Calculated properties

stannite Cu2CdGeSe4 in I-42m (-3.6% biaxial strain in the (001) plane) was studied in r2SCAN meta-GGA (remark: without LO-TO splitting), where its highest zone-center phonon equals 274 cm-1. Experiment gives unstrained Cu2CdGeSe4 (Pmn21) a highest zone-centre phonon of 277 cm⁻¹ (powder, 295 K, micro-Raman).

Within DFT (PBEsol), Ga5N4P in R3m (remark: without LO-TO splitting) is found to have a highest zone-center phonon of 655 cm-1.